Computed values

AlGa3SbP2N in Pmm2 | DFT-PBEsol | formation energy from the elements: -0.31 eV atom⁻¹
ZnLiZrSc in P4mm | optB86b-vdW (remark: doubtful: it includes the strain energy of another functional's geometry) | formation energy from the elements: -0.02 eV atom⁻¹
WTiGe in P4/nmm | DFT-HSE06 | density of states within about 0.2 eV of the Fermi energy: 0.489 states/eV per atom
MoTaTi2C4 in P2/m | DFT-PBEsol | wavenumber of the lowest-lying optical phonon at the Brillouin zone centre (negative if imaginary): 141.5 cm^-1 | electron-phonon coupling constant λ: 0.682 | electron MFP at 300 K: 4.090 nm
SnV in P2_13 | DFT-PBEsol | density of states within about 0.2 eV of the Fermi energy: 0.706 states/eV per atom | energy relative to the P6/mmm phase: 125.2 meV per atom
Ca4P2O in I4/mmm | DFT-PBEsol | single-crystal elastic constant C33: 129.8 GPa | single-crystal elastic constant C44: 40.89 GPa | isotropic Poisson ratio (VRH): 0.215 | longitudinal sound velocity vl (polycrystalline): 6.942 km s⁻¹ | aggregate shear-wave velocity VS: 4.182 km s⁻¹ | θD^el: 497.7 K
rock-salt RbI | B3PW91 | calculated Eg: 5.26 eV [measured: band gap = 6.1 eV (rocksalt)]
BiLuO3 in R-3 | DFT-PBEsol (remark: without LO-TO splitting) | highest optical phonon frequency at Γ: 549 cm^-1
In5AgS8 in P-42m | DFT-PBEsol (remark: without LO-TO splitting) | highest optical phonon frequency at Γ: 346 cm^-1
Co5MnSb in P4/mmm | DFT (LDA) (remark: doubtful: the cells may be in different spin or electronic states, so their differences needn't come from the stated change) | net spin moment: 0.06 μ_B/atom
GaAuSe2O8 in C2/m | HSE12s | calculated lowest direct band-gap energy E_dir: 3.414 eV
BiPTe in C2/m, at 1 GPa | HSE06+D3(BJ) (remark: doubtful) | calculated Eg: 0.00 eV
MoSi2C3 in I-4m2 | DFT-PBEsol | density of states within about 0.2 eV of the Fermi energy: 0.498 states/eV per atom | Voigt–Reuss–Hill shear modulus: 85.97 GPa | Young's modulus (Voigt–Reuss–Hill average): 228.1 GPa | single-crystal elastic constant C11: 371.5 GPa | single-crystal elastic constant C12: 98.85 GPa | single-crystal elastic constant C13: 167.8 GPa
cubic ReO3 | PBEsol+SOC | density of states within about 0.2 eV of the Fermi energy: 0.218 states/eV per atom | mean Fermi velocity ⟨vF⟩: 8.431 10⁵ m/s
TlTeS in P1, +2.25% biaxial strain in the (001) plane | rev-vdW-DF2 | calculated Eg: 0.59 eV
Ag2LaSrSb2 in P-3m1, on the lattice of SrLaPd2Sb2 | DFT-r2SCAN (remark: without LO-TO splitting) | highest optical phonon frequency at Γ: 199 cm^-1
SnY2CaO6 in R3, +3% biaxial strain in the (10-10) plane | GW (G0W0@PBE) | calculated lowest direct band-gap energy E_dir: 5.087 eV
MnCo4Fe in P6/mmm, +2.4% uniaxial strain along [0001] | PBEsol+DMFT | largest screened d-shell local moment in the paramagnetic phase: 2.062 Bohr magnetons | largest unscreened (instantaneous) d-shell local moment: 2.839 Bohr magnetons | quasiparticle mass enhancement: 2.265
Zn4Se3Te in Cm | DFT-HSE06 | average volume per atom: 24.6 Å³ per atom
CoI3 in R-3, at 6 GPa | r²SCAN+rVV10 | a-axis lattice constant: 6.391 angstrom | c: 17.73 angstrom | volumetric mass density: 6.983 g/cm^3 | mean NN distance: 2.541 angstrom | minimum first-shell distance around I: 2.541 angstrom | first-shell I bond distance (max.): 2.547 angstrom
Ga2Te5 in I4/m | DFT-r2SCAN | total (electronic + ionic) dielectric constant: 21.6
Ag3FrS2 in P-3m1 | DFT-PBEsol (remark: doubtful) | electron effective mass: 0.44 m₀
CrSi2-type TaGe2, at 10 GPa | HSE12s | average volume per atom: 15.1 Å³ per atom [measured: TaGe2 (P6222) at ambient pressure: volume = 15.79 Å³/atom (diffraction)]
K5BrI4 in I4/mmm | DFT (LDA) (remark: doubtful: it includes the strain energy of another functional's geometry) | formation energy from the elements: -1.77 eV atom⁻¹
GaB2N2P in I-4m2 | DFT-PBEsol (remark: without LO-TO splitting) | highest optical phonon frequency at Γ: 928 cm^-1
IrScLiSb in F-43m | MACE-MPA-0 (machine-learned potential) | wavenumber of the lowest-lying optical phonon at the Brillouin zone centre (negative if imaginary): 137.1 cm^-1
BeTe in F-43m, +1.5% biaxial strain in the (111) plane | DFT-r2SCAN | a-axis lattice constant: 5.709 angstrom | volumetric mass density: 4.878 g/cm^3 | mean NN distance: 2.452 angstrom | minimum first-shell distance around Te: 2.452 angstrom | first-shell Te bond distance (max.): 2.479 angstrom | out-of-plane strain normal to (111): -0.572 % [measured: unstrained BeTe (F-43m): density = 5.09 g/cm³; unstrained BeTe (sphalerite, F-43m): a = 5.626 Å (298 K)]
Au3Ag3Fr2S4 in P-1 | PET-MAD-S 1.6 (machine-learned potential) (remark: doubtful: it relaxed to a cell whose proportions differ from the given one's by over 8%) | Voigt–Reuss–Hill shear modulus: 5.73 GPa | Young's modulus (Voigt–Reuss–Hill average): 14.68 GPa | highest Γ-point phonon frequency of the simulation cell: 330.9 cm^-1 | mixing enthalpy with respect to P-3m1 FrAg3S2 and P-3m1 FrAu3S2: -12.07 meV per atom | isotropic Poisson ratio (VRH): 0.280 | longitudinal sound velocity vl (polycrystalline): 1.683 km s⁻¹
ZnMgSr in P4/nmm | DFT-PBEsol | formation energy from the elements: -0.15 eV atom⁻¹
In2Ga3AsBi4 in R3m | DFT-PBEsol | wavenumber of the lowest-lying optical phonon at the Brillouin zone centre (negative if imaginary): 20.34 cm^-1
AlIn6As6Sb in R3m, at 4 GPa | DFT-r2SCAN | average volume per atom: 26.9 Å³ per atom
InZnRh2 in P4/mmm, -2% biaxial strain in the (110) plane | DFT-r2SCAN | a-axis lattice constant: 3.100 angstrom | c: 6.032 angstrom | volumetric mass density: 11.07 g/cm^3 | mean NN distance: 2.602 angstrom | minimum first-shell distance around In: 2.683 angstrom | first-shell In bond distance (max.): 3.100 angstrom